First-principles data

rock-salt tantalum monocarbide by PBE -> volume per atom 11 A^3/atom; vs measured: volume = 11.04 Å³/atom (diffraction)
ordered MoSe₀.₂₅Te₁.₇₅ [P3m1], point defect In_Mo (site 4 of 4), substituted fraction x = 1/12 by rev-vdW-DF2 -> cell length a 3.537 Å, c 27.90 Å, average distance from the dopant site to its 6 nearest neighbors 2.957 Å, relative variation of the volume per atom 1.918 %
TiMoN₂ [P3m1], point defect V_Mo× (site 1 of 2), 32-atom simulation cell, with respect to the elemental phases by PET-OMat-S (machine-learned potential) -> ΔEf 2.0 eV
AlIn₇P₆As₂ [C2] by HSEsol (remark: doubtful: it includes the strain energy of another functional's geometry) -> ΔH_mix relative to In₄P₃As (I212121) and Al₄P₃As (I212121) 1.986 meV per atom
YScInN₃(010) surface [Imm2], 7.1-Å-thick slab by MACE-MPA-0 (machine-learned potential) -> E_surf 1.0 J m-2
KGaF₄ (potassium tetrafluorogallate) [I4̄m2], (100) slab, 14.9-Å-thick slab by LAK -> electron affinity 3.6 eV
Hf₃Zr₂TiN₆ [C2/m] by PBEsol -> formation enthalpy -2.0 eV per atom
SiGeO4 [Cmmm] by SevenNet-0 (machine-learned potential) -> volume per atom 9 A^3/atom